Task: estimate the DFT (r2SCAN) result for rhombohedral LaCuS3 (R-3c).
Answer: volume 19.6 Å³/atom

Task: estimate the hybrid DFT (HSE06) result for Co3Ni2 (R-3m).
Answer: computed band gap 0.00 eV

Task: estimate the DFT (PBEsol) result for tetragonal FeCuC5N6O (I4mm) (+1.6% biaxial strain in the (110) plane, other dimensions held).
Answer: net moment 0.07 μB/atom

In experiments on Xe (Fm-3m), the band gap is 9.33 eV (limit of the j=3/2 exciton series).
Task: estimate the HISS result for hexagonal xenon (P63/mmc).
Answer: computed band gap 7.86 eV

Task: estimate the hybrid DFT (HSE06) result for rhombohedral Mg2CdSn2S5 (R3m).
Answer: computed band gap 0.82 eV

Task: estimate the hybrid DFT (HSE06) result for CaPuO4 (R-3m).
Answer: net moment 0.33 μB/atom

Task: estimate the evGW0@r²SCAN result for SrGe2I6 (C2/m) (+2% biaxial strain in the (001) plane).
Answer: computed band gap 3.41 eV

Q: What does r²SCAN+D3(BJ) give for Pt3TeS3Se2 (P3m1) (-1% biaxial strain in the (0001) plane)?
A: The lattice constant a is 3.662 Å, the lattice constant c is 15.59 Å, the density is 8.872 g/cm³, the mean distance to the nearest neighbour is 2.464 Å, the shortest distance from Pt to its first shell of neighbours is 2.425 Å and the longest distance from Pt to its first shell of neighbours is 2.601 Å.

Q: What does DFT (PBEsol) give for rhombohedral IrNi2Ge4 (R-3m)?
A: The volume is 15.0 Å³/atom.

Task: estimate the MACE-MPA-0 (machine-learned potential) result for orthorhombic ordered Ti2Zn0.5Cd0.5 (Pmmn).
Answer: volume 17.2 Å³/atom

Task: estimate the GLLB-SC result for rhombohedral KLiNb2S6 (R3) (+1% biaxial strain in the (10-10) plane).
Answer: computed smallest direct gap 2.329 eV

Q: What does hybrid DFT (HSE06) give for tetragonal Sc3HfZn4 (P4/mmm)?
A: The computed band gap is 0.00 eV.

Q: What does PET-OMat-S (machine-learned potential) give for hexagonal HfMnC (P-62m)?
A: The bulk modulus is 252 GPa.

Q: What does PET-MAD-S 1.6 (machine-learned potential) give for HfNi4S4 (I-42m) (+1% biaxial strain in the (110) plane)?
A: The volume is 16.5 Å³/atom.

Q: What does DFT (r2SCAN) give for Zn3Hg3S5Se (P1)?
A: The energy of formation is -0.56 eV/atom.

Measurements on CuSbS2 (Pnma) find a formation enthalpy of -119 kJ/mol, or -0.308 eV/atom (298 K, EMF).
Q: What does rev-vdW-DF2 give for chalcostibite copper antimony disulfide?
A: The energy of formation is -0.36 eV/atom.

Measurements on NiF2 (tetragonal, P42/mnm) find an ordered moment of 2 μB (for Ni, 23 K).
Task: estimate the OFR2 result for PdF2-type nickel fluoride (spins up-up-down-down).
Answer: largest spin moment on one atom 1.679 μB and energy relative to the parallel start -32.90 meV per Ni atom

Task: estimate the r²SCAN+D3(BJ) result for orthorhombic ordered TiBr2.5I0.5 (Amm2).
Answer: volume 29.7 Å³/atom

Task: estimate the r²SCAN+D3(BJ) result for monoclinic ZrSn3TeS7 (Pm).
Answer: energy of formation -0.79 eV/atom

Q: What does DFT (PBEsol) give for tetragonal Ba2TiPbO6 (P4/mmm)?
A: The lowest optical phonon at the zone centre (negative if imaginary) is -288.9 cm⁻¹.

Task: estimate the hybrid DFT (HSE06) result for trigonal In2GeSTe2 (P3m1).
Answer: density of states within about 0.2 eV of the Fermi level 0.108 states/eV per atom

Task: estimate the PBEsol+DMFT result for hexagonal PrNi5 (P6/mmm).
Answer: largest lasting moment of a d shell in the paramagnet 0.170 μB, largest instantaneous moment of a d shell 1.029 μB and mass enhancement of the quasiparticles 1.747

Q: What does DFT (r2SCAN) give for orthorhombic BaSrRu2O6 (Imm2) (-0.75% uniaxial strain along [001])?
A: The volume is 12.6 Å³/atom.

Q: What does PET-MAD-S 1.6+D3(BJ) (machine-learned potential) give for tetragonal AgLi2PSe4 (I-42m) (remark: without LO-TO splitting)?
A: The top optical phonon is 425 cm-1.

Task: estimate the DFT (PBEsol) result for orthorhombic iron(II) selenate (Cmcm) (remark: not the ground state; doubtful; without LO-TO splitting).
Answer: top optical phonon 742 cm-1

Task: estimate the PET-OMat-S (machine-learned potential) result for orthorhombic Hf2NbIn (Cmcm).
Answer: energy of formation -0.12 eV/atom

Task: estimate the vdW-DF2 result for tetragonal Yb4Bi2O (I4/mmm).
Answer: mean electron mass 0.13 m_e

Experiment gives IrGe (Pnma) a volume of 15.37 Å³/atom (diffraction).
Q: What does hybrid DFT (HSE06) give for IrGe (Pnma)?
A: The volume is 15.4 Å³/atom.

Task: estimate the PET-OMat-S (machine-learned potential) result for tetragonal NaHg2AlS4 (I-42m).
Answer: volume 25.0 Å³/atom

Q: What does r²SCAN+D3(BJ) give for orthorhombic W3SeS (Cmcm) (on the lattice of Nb3SeS) (remark: doubtful)?
A: The density of states within about 0.2 eV of the Fermi level is 0.899 states/eV per atom.

Q: What does BEEF-vdW give for Hf3S2SeTe3 (R3)?
A: The density of states within about 0.2 eV of the Fermi level is 0.166 states/eV per atom.

Task: estimate the DFT (PBEsol) result for tetragonal Ba2ZnF6 (I4/mmm) (-2% biaxial strain in the (110) plane) (remark: doubtful).
Answer: hole mass (harmonic mean over directions) 4.024 m_e